Compound; Symmetry; Theory; Calculated energy gap [eV]; measured
Ga2GeTe4; #79; DFT-HSE06; 0.99; -
Ag2GaBTe4; #82; DFT-HSE06; 1.59; -
Cu3HfO4; C2/m; r2SCAN+U; 1.13; -
TiW; Cmmm; DFT-r2SCAN; 0.00; -
HfNb7Mo4; #164; DFT-PBEsol; 0.00; -
ZnSiAs2; P-4m2; G0W0 with spin-orbit coupling; 0.94; ZnSiAs2 (chalcopyrite, I-42d): band gap 1.7 eV (298 K)
Cs2NiSe16; P4212; r2SCAN+rVV10; 1.11; -
Ag2MgTe2; P-3m1; r2SCAN+rVV10; 1.02; -
RbBePO4; Pna21; DFT-r2SCAN; 5.97; -
TaCu3Po4; #215; DFT-r2SCAN; 1.04; -
Zn2BeTe3; Cmc21; DFT-HSE06; 2.62; -
Cs2CaH4; #139; DFT-HSE06; 4.07; -
Li3N (lithium nitride); #221; DFT-r2SCAN; 1.09; Li3N (hexagonal alpha-Li3N, P6/mmm): band gap 2.18 eV (single crystal, optical measurement)
In2Se3; R-3m; HSE06+D3; 0.40; band gap 1.31 eV (β)
VCrAlB2; #63; DFT-PBEsol; 0.00; -
In7Ir9S24; #12; DFT-HSE06; 1.13; -
GaGe2Si4As; I-42m; DFT-r2SCAN; 0.68; -
LiMg2InS4; P2/m; DFT-r2SCAN; 0.81; -
GeSe (germanium monoselenide); #26; optB86b-vdW; 0.22; GeSe (orthorhombic distorted rocksalt, Pnma): band gap 1.1 eV
Na2O2 (sodium peroxide); #189; DFT-HSE06; 3.95; -
TiTaC2; #123; DFT-r2SCAN; 0.00; -
Al32O47; #3; DFT-HSE06; 4.37; -
MgInAlS4; #82; r2SCAN+rVV10; 3.02; -
Cs3TlSiTe4; P-43n; r2SCAN+rVV10; 1.71; -
K2BiVO6; P212121; DFT-HSE06; 2.83; -
RbBiO2; #15; DFT-r2SCAN; 2.43; -
BeWN2; #186; DFT-HSE06; 1.91; -
MgBeS2; I-42d; DD-r2SCANH; 5.00; -
Ca3Sc4O8; #212; DFT-r2SCAN; 0.00; -
MgHgSn2P4; I-4; DD-r2SCANH with spin-orbit coupling; 1.40; -
PbBi6O12; #2; DFT-HSE06; 2.12; -
LiAuGa2; Fm-3m; DFT-r2SCAN; 0.00; -